{"compound": "BaHgO2", "space_group": "P3121", "method": "PBE", "atomic volume [Å³/atom]": 21.3, "observed": "BaHgO2 (P6322): volume 20.59 Å³/atom (diffraction)"}
{"compound": "B3P2As", "space_group": "Cm", "method": "HSE06@PBE", "computed band gap [eV]": 1.75}
{"compound": "rhombohedral Cr2NF", "space_group": "R-3m", "method": "MACE-MPA-0 (machine-learned potential)", "elastic tensor component C11 [GPa]": 55.66, "elastic tensor component C12 [GPa]": 38.59, "elastic tensor component C13 [GPa]": 6.51, "elastic tensor component C33 [GPa]": 248.3, "elastic tensor component C44 [GPa]": 0.44}
{"compound": "cubic RbCsTeI6", "space_group": "F-43m", "system": "under uniaxial strain of +4.5% in the [001] direction, other dimensions fixed", "method": "LDA", "remark": "doubtful", "hole effective mass mh* harmonically averaged over directions [m_e]": 0.696}
{"compound": "anatase-type zirconium(IV) oxide", "space_group": "I41/amd", "method": "LDA", "remark": "doubtful: it includes the strain energy of another functional's geometry", "enthalpy of formation [eV atom⁻¹]": -3.73, "observed": "ZrO2 (phase not stated): formation enthalpy -260 kcal/mol, or -3.76 eV/atom"}
{"compound": "Ca3SiSe", "space_group": "Imma", "system": "-1% biaxial strain in the (001) plane", "method": "MACE-MPA-0+D3(BJ) (machine-learned potential)", "strain energy per atom [meV atom⁻¹]": 0.781, "mean in-plane stress σ∥ (positive = tensile) [GPa]": -0.442}
{"compound": "monoclinic Mo2Hf2S3Te5", "space_group": "Pm", "method": "PBE+D3(BJ)", "enthalpy of formation [eV atom⁻¹]": -0.67}
{"compound": "tetragonal Hf2SrBaO6", "space_group": "P4/mmm", "system": "-3% (110) biaxial strain", "method": "PBEsol", "hole effective mass mh* harmonically averaged over directions [m_e]": 1.176, "strain energy per atom [meV atom⁻¹]": 30.23, "mean in-plane stress σ∥ (positive = tensile) [GPa]": -11.88}
{"compound": "tetragonal LaB5P", "space_group": "P4mm", "method": "PBE", "density of states N(E) averaged over approximately EF ± 0.2 eV [states/eV per atom]": 0.289}
{"compound": "perovskite-type RbNbO3", "space_group": "Amm2", "method": "MACE-MPA-0 (machine-learned potential)", "enthalpy of formation [eV atom⁻¹]": -2.53}
{"compound": "trigonal GeBi4Te7", "space_group": "P-3m1", "method": "rev-vdW-DF2", "atomic volume [Å³/atom]": 33.3}
{"compound": "In2GaAlN4", "space_group": "P3m1", "system": "-0.5% biaxial strain in the (0001) plane", "method": "MS2", "computed band gap [eV]": 0.48}
{"compound": "monoclinic NiPtFe2", "space_group": "P2/m", "system": "under uniaxial strain of +3% in the [010] direction, other dimensions fixed", "method": "PBE", "density of states N(E) averaged over approximately EF ± 0.2 eV [states/eV per atom]": 0.972, "spin polarisation near the Fermi level [%]": -63.74, "highest spin magnetic moment among all atomic sites [μ_B]": 2.880, "strain energy per atom [meV atom⁻¹]": 9.878, "uniaxial stress σ (positive in tension) [GPa]": 7.617}
{"compound": "monoclinic CuAgS2", "space_group": "P21/c", "method": "PBE", "atomic volume [Å³/atom]": 19.7}
{"compound": "wurtzite zinc monosulfide", "space_group": "P63mc", "system": "+2.25% strain applied along the [0001] axis", "method": "GW (G0W0 from PBEsol)", "computed band gap [eV]": 3.23, "observed": "unstrained ZnS (P63mc): band gap 3.87 eV"}
{"compound": "HfTeO4", "space_group": "Cmmm", "method": "PBE", "remark": "without LO-TO splitting", "ω_max(Γ) [cm⁻¹]": 682}
{"compound": "tetragonal Ni2PtFe3", "space_group": "P4/mmm", "system": "keeping the Fe3PtPd2 lattice", "method": "LDA (VWN)", "density of states N(E) averaged over approximately EF ± 0.2 eV [states/eV per atom]": 0.865, "spin polarisation near the Fermi level [%]": -57.86, "highest spin magnetic moment among all atomic sites [μ_B]": 2.869}
{"compound": "orthorhombic Re2LaSiC", "space_group": "Cmcm", "method": "SevenNet-l3i5 (machine-learned potential)", "enthalpy of formation [eV atom⁻¹]": -0.46}
{"compound": "TaWAl6", "space_group": "P-6m2", "method": "EAM (force field)", "atomic volume [Å³/atom]": 16.9}
{"compound": "trigonal Zn3Hg3TeS2Se3", "space_group": "P31m", "method": "LDA", "atomic volume [Å³/atom]": 24.8}
{"compound": "trigonal AlGaInP3", "space_group": "P3m1", "system": "keeping the InGaAlAs3 lattice", "method": "PBEsol", "bulk elastic modulus [GPa]": 45}
{"compound": "Li2Co3NbO8", "space_group": "R-3m", "system": "-2% uniaxial strain along [1-100]", "method": "PBE", "lattice parameter along the a axis [angstrom]": 5.759, "lattice constant c [angstrom]": 14.09, "theoretical density [g/cm3]": 4.997, "⟨dNN⟩ [angstrom]": 1.920, "shortest Co nearest-neighbour distance [angstrom]": 1.915, "longest Co bond length in the first coordination shell [angstrom]": 1.953}
{"compound": "tetragonal PbAgAs", "space_group": "P42/mmc", "system": "pressurized to 6 GPa", "method": "PBEsol", "density of states N(E) averaged over approximately EF ± 0.2 eV [states/eV per atom]": 0.259}
{"compound": "monoclinic Bi3Fe2O7", "space_group": "Cc", "method": "r²SCAN", "total magnetic moment per atom [Bohr magnetons per atom]": 0.06}